First-principles data

Crystal; Symmetry; Case; Method; Result; observed
rhombohedral Th3N4; R-3m; substitutional P impurity at the N site (3-fold site), 6.25% P doping; HSE06 hybrid DFT; "computed widest band gap in the vicinity of the Fermi level 2.213 eV; computed energy of the lowest unoccupied state relative to the highest occupied state 2.213 eV"; undoped Th3N4 (R-3m): band gap = 1.7 eV
BaAu2SnSb; I-4m2; neutral Sb-on-Sn antisite, 25-atom cell, from the pure elements; PET-OMat-S (machine-learned potential); formation energy 0.15 eV; -